Calculated properties

revTPSS gives the neutral point defect O$_{i}$ in α-Cs$_{3}$Sb$_{2}$Cl$_{9}$ (P321, No. 150) (28-atom cell, μ$_{i}$ = μ$_{i}$(pure element)) (remark: doubtful: it includes the strain energy of another functional's geometry) a formation enthalpy of 0.6 eV.
PET-MAD-S 1.6 (machine-learned potential) predicts that KBa (Pm-3m, No. 221) has an enthalpy of mixing ΔH$_{mix}$ with respect to pure Im-3m potassium and Im-3m barium of 131.7 meV atom⁻¹.
PBE gives the point defect Br$_{Se}$ (next to 2 As and 4 Sb) in AsSbSeTe$_{2}$ (C2, No. 5) (1/6 substitution) a unit-cell parameter a of 7.442 Å, a cell length b of 22.65 Å, a lattice constant c of 4.190 Å, a mean dopant–neighbour distance over the 6 closest atoms of 3.261 Å and a ΔV$_{atom}$/V$_{atom}$ of 4.180 %.
PBE gives ScAlO$_{3}$ (R3c, No. 161) a harmonic average of the effective mass of holes over crystal directions of 1.108 m_e.
PBE0@PBE predicts that MoO$_{3}$-II has a calculated E$_{g}$ of 4.0 eV. Measurements on MoO3 (orthorhombic alpha-MoO3, Pnma) find a band gap of 3.2 eV.
PBEsol gives the (111) surface of diamond-cubic Ge (Fd-3m) (9.8 Å film, hydrogen-capped) a centre-to-centre vertical distance between the film's highest and lowest atoms other than hydrogen of 7.279 Å and a d$_{min}$ (non-H atoms only) of 2.449 Å.
PBE+D3(BJ) predicts that the neutral point defect V$_{Bi}$ (5-fold site) in β-BiI (C2/m, No. 12) (24 atoms/cell) has a calculated largest eigenvalue gap in the neighborhood of the Fermi level of 0.664 eV and a calculated ε(lowest unoccupied) − ε(highest occupied) of 0.000 eV. In experiments on BiI (C2/m), the band gap is 0.14 eV (ARPES on cleaved).
PBEsol gives the neutral point defect Vac$_{Li}$ (6-fold site) in Li$_{2}$MnV$_{3}$O$_{8}$ (R3, No. 146) (28 atoms/cell) a net μ$_{spin}$ per cell of 15 μB and a maximum local spin moment of 4.208 μB.
PBEsol gives the point defect Zr$_{Y}$ in LiYSe$_{2}$ (R-3m, No. 166) (25% Zr doping) a calculated largest eigenvalue gap in the neighborhood of the Fermi level of 1.029 eV and a calculated ε(lowest unoccupied) − ε(highest occupied) of 0.000 eV.
LDA predicts that MnNiO$_{2}$ (P4/mmm, No. 123) (remark: not the ground state) has a total magnetic moment per atom of 1.3 μB per atom.
r2SCAN predicts that the (11-20) face of Cd$_{3}$Zn$_{2}$S$_{3}$Se$_{2}$ (R3m, No. 160) (4.0 Å thick layer) has an average nearest-neighbor distance of 2.374 Å, a distance between the top and bottom atomic planes of the slab of 2.793 Å and a minimum distance between any two atoms of 2.246 Å.
PBE predicts that the (001) surface of scheelite-type SrMoO4 (I41/a) (12.2 Å film) has an average nearest-neighbor distance of 1.915 Å, a distance between the top and bottom atomic planes of the slab of 11.01 Å and a minimum distance between any two atoms of 1.763 Å.
PBEsol predicts that the (110) face of Ti$_{2}$Ag (I4/mmm, No. 139) (10.4 Å thick layer) has a work function of 3.9 eV.
RPBE gives the (010) face of GaNbO$_{4}$ (Cmmm, No. 65) (10.0 Å thick layer) an ionization potential of 7.0 eV.
HSE03 predicts that a (11-20)-cut slab of AlBN$_{2}$ (thickness ≈ 7 Å, indexed as {110} in the underlying cubic cell) has an electron affinity of 2.5 eV.
rev-vdW-DF2 predicts that a 2D sheet of TiPtSe$_{2}$Te$_{2}$ (Cm, No. 8) (thickness 1 layer) (remark: doubtful) has an electron affinity of 4.8 eV.
LDA gives a neutral Sn vacancy (site 5 of 5) in Sn5Si (P-3m1) (36-atom cell, Sn-rich) (remark: doubtful: it includes the strain energy of another functional's geometry) a formation enthalpy of 1.7 eV.
HSE03 gives a 2D sheet of Al$_{4}$InGaSe$_{6}$ (remark: doubtful) an electron affinity of 3.7 eV.
WC gives the (111) surface of Al3Ag (Pm-3m) (9.4 Å film) (remark: doubtful) a mean density of states in a window of roughly ±0.2 eV centred on E$_{F}$ of 0.353 states/eV per atom.
r2SCAN predicts that the point defect Zr$_{Ta}$ in TaWMo (I4mm, No. 107) (1/9 substitution) has a unit-cell parameter a of 3.201 Å, a lattice constant c of 9.688 Å, a mean dopant–neighbour distance over the 14 closest atoms of 2.993 Å and a ΔV$_{atom}$/V$_{atom}$ of 0.703 %.
LDA predicts that the (10-10) face of Mg$_{2}$PtSi (P6$_{3}$/mmc, No. 194) (3.7 Å thick layer) has an average nearest-neighbor distance of 2.374 Å, a distance between the top and bottom atomic planes of the slab of 2.724 Å and a minimum distance between any two atoms of 2.159 Å.
HSE06@PBE gives Al$_{3}$P$_{2}$As (Imm2, No. 44) a calculated minimum direct energy gap of 2.256 eV.
PBE+rVV10L gives the neutral point defect V$_{S}$ (site 2 of 3) in TiSnS$_{3}$Se (P3m1, No. 156) ((0001) biaxial strain ε = +1.6%, 24-atom cell, relative to the pure elements) (remark: doubtful: it includes the strain energy of another functional's geometry) a formation enthalpy of 2.5 eV.
LDA predicts that ScAlN2 (Pmmn) has a theoretical density of 4.322 g/cm3, an average nearest-neighbor distance of 2.060 Å, a unit-cell parameter a of 2.983 Å, a cell length b of 4.327 Å, a lattice constant c of 5.951 Å and an average distance between Al and its 6 nearest neighbours of 2.080 Å.